| compound | space group | system | theory | remark | result | lab value |
|---|---|---|---|---|---|---|
| Mn4CuAl5 | P4/mmm | point defect V(Mn)^{0} (site 2 of 2), calculated in a cell of 40 atoms | r2SCAN+rVV10 | - | electronic DOS in a window of about ±0.4 eV centered on the Fermi energy 0.434 states/eV per atom; spin polarisation near the Fermi level -21.37 %; net spin magnetic moment per cell 41 μB; largest on-site spin moment 3.193 μB | - |
| HfZr5Sn2Ge | Amm2 | - | r²SCAN | - | electronic DOS in a window of about ±0.4 eV centered on the Fermi energy 0.508 states/eV per atom; mixing enthalpy with respect to P-62m Hf6Sn2Ge and P-62m Zr6Sn2Ge -14.20 meV/atom | - |
| Ta2AlC MAX phase | P6_3/mmc | point defect Mn(Al), doped with 25% manganese | r²SCAN | - | electronic DOS in a window of about ±0.4 eV centered on the Fermi energy 0.344 states/eV per atom | - |
| Hf4N5 | I4/m | - | DFT-LDA | - | electronic DOS in a window of about ±0.4 eV centered on the Fermi energy 0.181 states/eV per atom | - |
| La4AgGa | P4/mcc | - | r²SCAN | - | electronic DOS in a window of about ±0.4 eV centered on the Fermi energy 1.236 states/eV per atom | - |
| Nb4AlSiC2 | P-6m2 | As substituting for Si, 1 in 4 | BEEF-vdW | - | electronic DOS in a window of about ±0.4 eV centered on the Fermi energy 0.379 states/eV per atom | - |
| orthorhombic MnAl6 | - | point defect Sb(Al) (site 1 of 3), 1 in every 24 substituted | WC | - | electronic DOS in a window of about ±0.4 eV centered on the Fermi energy 0.308 states/eV per atom | - |
| ZrNb3Fe8 | R3m | - | GGA-PBEsol | - | electronic DOS in a window of about ±0.4 eV centered on the Fermi energy 1.299 states/eV per atom; spin polarisation near the Fermi level -9.61 %; largest on-site spin moment 1.257 μB | - |
| TiNiSi | P-62m | point defect V(Si)^{0} (next to 6 Ni and 3 Ti), calculated in a cell of 27 atoms | GGA-PBEsol | doubtful: the average over energy may be far from the value at the Fermi level itself, and can even change the other way | electronic DOS in a window of about ±0.4 eV centered on the Fermi energy 0.696 states/eV per atom | - |
| MgRh2 | Fd-3m | point defect Ir(Rh), 1 in every 16 substituted | GGA-PBEsol | - | electronic DOS in a window of about ±0.4 eV centered on the Fermi energy 1.033 states/eV per atom | - |
| Sr2MgCd3Sb2Bi2 | Cm | - | GGA-PBEsol | - | electronic DOS in a window of about ±0.4 eV centered on the Fermi energy 0.052 states/eV per atom; mixing enthalpy with respect to P3m1 SrMg2SbBi and P3m1 SrCd2SbBi -2.105 meV/atom | - |
| LaMoO4 | C2/c | - | GGA-PBEsol | - | electronic DOS in a window of about ±0.4 eV centered on the Fermi energy 0.362 states/eV per atom; spin polarisation near the Fermi level 62.80 %; G_VRH 56.83 GPa; Young's modulus (Voigt–Reuss–Hill average) 150.2 GPa; largest on-site spin moment 0.487 μB; Poisson's ratio (Voigt–Reuss–Hill average) 0.322 | - |
| Ir2AuZn4 | Cmmm | point defect V(Zn)^{0} (11-fold site), calculated in a cell of 28 atoms | r²SCAN | - | electronic DOS in a window of about ±0.4 eV centered on the Fermi energy 0.362 states/eV per atom | - |
| CaNbSi2O7 | C2 | point defect O(i)^{0}, calculated in a cell of 33 atoms | HISS | - | electronic DOS in a window of about ±0.4 eV centered on the Fermi energy 0.237 states/eV per atom | - |
| Sr4RuFeO8 | Cmmm | point defect V(O)^{0} (next to 1 Fe), calculated in a cell of 28 atoms | OFR2 | - | electronic DOS in a window of about ±0.4 eV centered on the Fermi energy 0.250 states/eV per atom; spin polarisation near the Fermi level -59.84 %; net spin magnetic moment per cell 13.9 μB; largest on-site spin moment 3.826 μB | - |
| Rh3Sn | P6_3/mmc | point defect Rh(Sn)^{0}, calculated in a cell of 24 atoms | r²SCAN | - | electronic DOS in a window of about ±0.4 eV centered on the Fermi energy 0.980 states/eV per atom | - |
| Sr2CaPt7Si2 | C2/m | point defect V(Sr)^{0}, calculated in a cell of 36 atoms | GGA-PBEsol | - | electronic DOS in a window of about ±0.4 eV centered on the Fermi energy 0.345 states/eV per atom | - |
| SrPdZnGa2 | I-4m2 | - | HSE | - | electronic DOS in a window of about ±0.4 eV centered on the Fermi energy 0.406 states/eV per atom | - |
| Ti2Pt | I4/mmm | - | HSEsol | - | electronic DOS in a window of about ±0.4 eV centered on the Fermi energy 0.436 states/eV per atom | - |
| PtPd3Te8 | C2/m | point defect P(Te) (site 2 of 3), 1 in every 24 substituted | rev-vdW-DF2 | - | electronic DOS in a window of about ±0.4 eV centered on the Fermi energy 0.444 states/eV per atom | - |
| Sc8ZnPt15 | C2 | - | r²SCAN | - | electronic DOS in a window of about ±0.4 eV centered on the Fermi energy 0.257 states/eV per atom | - |
| Mn3AlB4 | Pmmm | C substituting for B (8-fold site), 1 in 16 | GAM | - | electronic DOS in a window of about ±0.4 eV centered on the Fermi energy 0.504 states/eV per atom; spin polarisation near the Fermi level 17.54 %; net spin magnetic moment per cell 16.93 μB; largest on-site spin moment 2.089 μB | - |
| Sc3Pd12Sb | P4/mmm | - | r2SCAN+SOC | - | electronic DOS in a window of about ±0.4 eV centered on the Fermi energy 0.496 states/eV per atom | - |
| Y2PdGa2 | C2/m | point defect Zn(Ga) (4-fold site), doped with 25% zinc | GGA-PBEsol | - | electronic DOS in a window of about ±0.4 eV centered on the Fermi energy 0.758 states/eV per atom | - |
| L12 AuCu3 | Pm-3m | In substituting for Au, 1 in 8 | HSE | - | electronic DOS in a window of about ±0.4 eV centered on the Fermi energy 0.245 states/eV per atom | - |
| paramontroseite VO2 | Pnma | - | HSE | - | electronic DOS in a window of about ±0.4 eV centered on the Fermi energy 0.003 states/eV per atom; largest on-site spin moment 0.880 μB | - |
| TiNi2Si3 | I4/mmm | point defect Cu(Ni) (5-fold site), 1 in every 16 substituted | r²SCAN | - | electronic DOS in a window of about ±0.4 eV centered on the Fermi energy 0.431 states/eV per atom | - |
| Nb6CrGa2 | P31m | - | OFR2 | - | electronic DOS in a window of about ±0.4 eV centered on the Fermi energy 0.829 states/eV per atom | - |
| Fr3As | P6_3/mmc | point defect O(i)^{0}, calculated in a cell of 24 atoms | TASK | - | electronic DOS in a window of about ±0.4 eV centered on the Fermi energy 1.180 states/eV per atom | - |
| SnTe2 | P6_3mc | - | r2SCAN+D3(BJ) | - | electronic DOS in a window of about ±0.4 eV centered on the Fermi energy 0.416 states/eV per atom | - |
| paramelaconite (Cu4O3) | - | - | rev-vdW-DF2 | - | electronic DOS in a window of about ±0.4 eV centered on the Fermi energy 0.449 states/eV per atom; spin polarisation near the Fermi level 5.11 %; largest on-site spin moment 0.249 μB | ordered moment 0.46 μB (single crystal, for Cu, single-crystal neutron diffraction) |
| NpSbTe | P4/nmm | point defect V(Te)^{0}, calculated in a cell of 24 atoms | DFT-LDA | - | electronic DOS in a window of about ±0.4 eV centered on the Fermi energy 2.592 states/eV per atom; spin polarisation near the Fermi level 90.05 %; net spin magnetic moment per cell 31.32 μB; largest on-site spin moment 3.686 μB | - |